HSE06 run on ordered SnS0.5Te0.5 (Pm), (010) biaxial strain, ε_∥ = +1.5%, ε_⊥ = 0 finished: computed band gap = 0.00 eV
vdW-DF-C09 run on ordered W0.25Mo0.75S2 (Imm2) (remark: doubtful: it includes the strain energy of another functional's geometry) finished: formation energy = -1.17 eV/atom
HSE06@PBE run on Ge1 In1 O7 Si1 Y1 (P1) finished: computed band gap = 4.83 eV
PBE run on O6 Te1 W1 (I4/m) finished: formation energy = -1.44 eV/atom
PBEsol run on Al1 N4 Ti3 (R-3m) (remark: without LO-TO splitting) finished: highest zone-center phonon = 716 cm-1
r²SCAN run on Al1 B1 Ga1 N3 (P3m1) finished: bulk modulus = 232 GPa
rVV10 run on ordered W0.25Mo0.75Te2 (Imm2), uniaxially strained by +1.5% along [001], zero transverse strain (remark: doubtful) finished: electron effective mass = 0.59 m_e
PBE+D3(BJ) run on Cr1 F2 (P21/c), (100) biaxial strain, ε = +1.2% finished: largest spin moment on one atom = 3.067 μB, energy relative to the unstrained cell = 0.942 meV/atom, mean in-plane stress, positive in tension = 1.077 GPa [observed: unstrained Cr1 F2 (distorted rutile, P21/c): ordered moment 4 μB (for Cr)]
LDA run on ordered Ge0.25Si1.75C (P3m1) (remark: doubtful: it includes the strain energy of another functional's geometry) finished: formation energy = 0.14 eV/atom
PBEsol run on rock-salt SnS (Fm-3m), under an applied pressure of 2 GPa finished: lattice constant a = 5.685 Å, density = 5.449 g/cm³, mean distance to the nearest neighbour = 2.843 Å, mean distance from the Sn site to its 6 nearest neighbours = 2.843 Å [observed: SnS (Fm-3m) at ambient pressure: a = 5.8 Å (diffraction); SnS (Pnma) at ambient pressure: density 5.08 g/cm³ (288 to 298 K)]
r²SCAN run on MgZnO2 (Cmmm), started as Cmmm (form 1) finished: computed band gap = 2.64 eV [observed: MgZnO2 (alloy, P63mc): band gap 4.5 eV (film)]
PBEsol run on 8H-SiC, initial structure: P63mc finished: lattice constant a = 3.081 Å, lattice constant c = 20.15 Å, density = 3.216 g/cm³, mean distance to the nearest neighbour = 1.887 Å, shortest distance from Si to another atom = 1.886 Å [observed: a = 3.079, c = 20.147 Å (8H); SiC (4H, P63mc): density 3.21 g/cm³]
GW (G0W0 from PBE) run on zinc-blende BeSe (F-43m), +4.5% shear, axes [110] and [001] finished: computed band gap = 3.51 eV [observed: unstrained BeSe (F-43m): band gap 4.2 eV]
PBEsol run on Fe1 Mn1 Ni5 Pt1 (Pmmm) finished: magnetic moment = 1.20 μB/atom
PBE+D3(BJ) run on rock-salt InTe, under an applied pressure of 1 GPa finished: volume = 28.7 Å³/atom [observed: InTe (Fm-3m) at ambient pressure: volume 29.22 Å³/atom (diffraction)]
AM05 run on ordered Hf0.2Ti0.8N (R-3m) finished: density of states within about 0.2 eV of the Fermi level = 0.405 states/eV per atom